{"formula": "marcasite ruthenium diphosphide", "xc": "rev-vdW-DF2", "a-axis length [Å]": 5.134, "unit-cell edge length b [Å]": 5.911, "c [Å]": 2.892, "measured": "a = 5.117, b = 5.891, c = 2.871 Å (diffraction, on the paper's own axes)"}
{"formula": "monoclinic Cs2SnP2Se6", "sg": "P2_1/c, monoclinic", "xc": "PBE+D3", "formation energy [eV/atom]": -0.60}
{"formula": "NaCl-type ytterbium arsenide", "xc": "rVV10", "net magnetization [μB per atom]": 0.00}
{"formula": "hexagonal YGa2", "sg": "P6/mmm, hexagonal", "xc": "vdW-DF2", "a-axis length [Å]": 4.311, "c [Å]": 4.236, "measured": "a = 4.2, c = 4.1 Å"}
{"formula": "post-perovskite CaPtO3", "xc": "optB88-vdW", "isotropic shear modulus [GPa]": 73.7, "isotropic Young's modulus [GPa]": 191, "Poisson coefficient ν in the isotropic approximation": 0.298, "second-order elastic constant C11 [GPa]": 339, "second-order elastic constant C12 [GPa]": 95.6, "second-order elastic constant C13 [GPa]": 65.2}
{"formula": "trigonal platinum diselenide", "sg": "P-3m1, trigonal", "xc": "optB88-vdW", "a-axis length [Å]": 3.796, "c [Å]": 5.133, "measured": "a = 3.724, c = 5.062 Å (trigonal, C6)"}
{"formula": "B27 titanium monosilicide", "xc": "HSE06", "formation energy [eV/atom]": -0.81, "measured": "formation enthalpy -159 kJ/mol"}
{"formula": "downeyite (selenium dioxide)", "xc": "revTPSS", "calculated bandgap [eV]": 3.58}
{"formula": "matlockite-type barium fluorochloride", "xc": "PBE+D3", "longitudinal sound velocity [km s⁻¹]": 3.94, "transverse elastic wave velocity [km s⁻¹]": 2.08, "Debye characteristic temperature [K]": 242}
{"formula": "aragonite calcium carbonate", "sg": "Pnma, orthorhombic", "xc": "PBEsol", "a-axis length [Å]": 5.663, "unit-cell edge length b [Å]": 4.941, "c [Å]": 7.925, "measured": "a = 5.742, b = 4.961, c = 7.97 Å (diffraction, on the paper's own axes)"}
{"formula": "rhombohedral chromium(III) sulfate", "sg": "R-3, rhombohedral", "xc": "vdW-DF-cx", "remark": "in its own antiferromagnetic order", "net magnetization [μB per atom]": 0.00}
{"formula": "orthorhombic Cs2Hg3S4", "sg": "Ibam, orthorhombic", "case": "on the r2SCAN+rVV10 structure", "xc": "G0W0 from r2SCAN", "calculated bandgap [eV]": 3.30, "measured": "band gap 2.81 eV (direct)"}
{"formula": "half-Heusler LiCdP", "xc": "optB88-vdW", "calculated bandgap [eV]": 0.54, "measured": "band gap 1.3 eV (half-Heusler)"}
{"formula": "skutterudite PrRu4P12", "xc": "PBE", "a-axis length [Å]": 8.105, "measured": "a = 8.042 Å (filled skutterudite, 300 K, synchrotron diffraction)"}
{"formula": "monoclinic potassium metasilicate", "sg": "P2_1/c, monoclinic", "xc": "r²SCAN", "a-axis length [Å]": 6.264, "unit-cell edge length b [Å]": 12.772, "c [Å]": 15.737, "crystallographic angle β [°]": 107.32}
{"formula": "cubic silver iodide", "sg": "F-43m, cubic", "xc": "r2SCAN+rVV10", "formation energy [eV/atom]": -0.25, "measured": "formation enthalpy -14.91 kcal/mol (zinc blende (γ))"}
{"formula": "wurtz-kesterite Li2ZnSnSe4", "case": "on the r2SCAN structure", "xc": "G0W0 from r2SCAN, plus r2SCAN's shift by spin-orbit coupling", "calculated minimum vertical gap between the valence and conduction bands [eV]": 3.01, "measured": "band gap 1.87 eV (monoclinic)"}
{"formula": "RuO2", "sg": "Pa-3", "xc": "rVV10", "net magnetization [μB per atom]": 0.00}
{"formula": "D022 VNi3", "sg": "I4/mmm, tetragonal", "xc": "vdW-DF2", "net magnetization [μB per atom]": 0.00}
{"formula": "monoclinic Ga4SnS7", "sg": "Pc, monoclinic", "xc": "vdW-DF-cx", "volume per atom [Å³/atom]": 22.8, "measured": "volume 22.91 Å³/atom (293 K, diffraction)"}
{"formula": "tungsten", "xc": "revPBE", "second-order elastic constant C33 [GPa]": 510, "second-order elastic constant C44 [GPa]": 142, "second-order elastic constant C66 [GPa]": 142, "measured": "C44 160.83 GPa (cubic, single crystal, 297 K)"}
{"formula": "cubic rubidium borohydride", "sg": "F-43m, cubic", "xc": "HSEsol", "calculated bandgap [eV]": 7.17}
{"formula": "triclinic Rb2In2(Te4O10)(TeO3)2", "sg": "P-1, triclinic", "xc": "optB88-vdW", "formation energy [eV/atom]": -1.42}
{"formula": "K2B4O7", "sg": "P-1", "xc": "HSEsol", "formation energy [eV/atom]": -2.55, "measured": "K2B4O7 (phase not stated): formation enthalpy -796.9 kcal/mol (polycrystal, 298 K, solution calorimetry)"}
{"formula": "Mg3Al2Si3O12", "sg": "Ia-3d", "xc": "HSE06+D3", "calculated bandgap [eV]": 7.29, "measured": "band gap 8.7 eV (pyrope, 300 K, normal-incidence specular reflectance)"}
{"formula": "tetragonal Sr3Cu2Sc2O5S2", "sg": "I4/mmm, tetragonal", "xc": "vdW-DF3-opt2", "volume per atom [Å³/atom]": 15.2, "measured": "volume 15.42 Å³/atom (diffraction)"}
{"formula": "tetragonal silver aluminum telluride", "sg": "I-42d, tetragonal", "xc": "rVV10", "volume per atom [Å³/atom]": 31.8, "measured": "volume 29.31 Å³/atom (diffraction)"}
{"formula": "argyrodite-type Ag7AsS6", "xc": "PBE0", "calculated bandgap [eV]": 2.26}
{"formula": "Ba3MgTa2O9", "sg": "P-3m1", "xc": "r²SCAN", "a-axis length [Å]": 5.779, "measured": "a = 5.774, c = 7.094 Å (diffraction)"}
{"formula": "rock-salt CrN", "sg": "Fm-3m", "case": "on the r2SCAN structure", "xc": "PBE0", "calculated bandgap [eV]": 2.14}
{"formula": "Co3O4", "sg": "Fd-3m", "xc": "PBE", "remark": "the highest polar mode's", "frequency of the q = 0 transverse optical mode [cm^-1]": 585}
{"formula": "orthorhombic CsCu2I3", "sg": "Cmcm, orthorhombic", "xc": "r2SCAN0", "a-axis length [Å]": 10.403, "unit-cell edge length b [Å]": 13.402, "c [Å]": 6.209, "measured": "a = 10.505, b = 13.147, c = 6.072 Å (diffraction, on the paper's own axes)"}